## V₃O₅ (trivanadium pentoxide) in P1̄, No. 2
r2SCAN+U results
computed band gap: 0.51 eV
measured: V3O5 (monoclinic, low-temperature, P2/c): optical gap = 0.62 eV (below the 430 K transition, optical data)

## CaNpF₆ in P6̄m2, No. 187
r2SCAN+rVV10 results
computed band gap: 1.12 eV

## Ca2NiZn6 in R-3m
GGA-PBE results
computed band gap: 0.00 eV

## ZnIn₂SnN₄ in Pm, No. 6
HSE results
computed band gap: 0.23 eV

## CsLuSe2 in P63/mmc
HSE results
computed band gap: 2.64 eV

## Eu₂Mn₂S₃I₂ in P3̄m1, No. 164
GGA-PBE results
computed band gap: 0.00 eV

## CaO2 in Pna21
DD-r2SCANH results
computed band gap: 7.66 eV

## La2NbReN6 in R3
DD-r2SCANH with spin-orbit coupling results
computed band gap: 1.57 eV

## ordered Cs₀.₅Rb₁.₅Se in P4̄m2, No. 115
HSE results
computed band gap: 2.55 eV

## Ba₉Hf₇O₂₁(OH)₄ in P1, No. 1
HSE results
computed band gap: 5.11 eV

## CaRhF6 in R-3
HSE results
computed band gap: 2.23 eV

## Cs2PdI6 in I4/mmm
r2SCAN+rVV10 results
computed band gap: 0.50 eV

## Ni2(AsO4)F in I41/amd
r2SCAN+U results
computed band gap: 3.50 eV

## Nb3Ni3B2P in P-62m
r²SCAN results
computed band gap: 0.00 eV

## AuCOCl in Cmcm, No. 63
HSE06+D3 results
computed band gap: 3.47 eV

## PBr₃ (phosphorus tribromide) in R3̄, No. 148
r2SCAN+D4 results
computed band gap: 3.17 eV

## SbO2F in Cmc21
HSE results
computed band gap: 3.56 eV

## NaNbMo2Se3 in P21/m
r²SCAN results
computed band gap: 0.00 eV

## Ag₂HgSnSe₄ in Pmn2₁, No. 31
GGA-PBE results
computed band gap: 0.00 eV

## YAlO3 in Imma
HSE results
computed band gap: 6.02 eV

## CsLiMoO₄ (cesium lithium molybdate) in F4̄3m, No. 216
r2SCAN0 results
computed band gap: 7.32 eV
measured: optical gap = 4.2 eV (single crystal, optical absorption edge)

## ZnBe₂N₂ in P4₂/nmc, No. 137
HSE results
computed band gap: 4.22 eV

## RbC₂O₄F in P4/mbm, No. 127
HSE results
computed band gap: 5.98 eV

## 1144-type CsSrFe₄As₄
HSE results
computed band gap: 0.00 eV
measured: band gap = 0 eV (1144, a metal, no gap)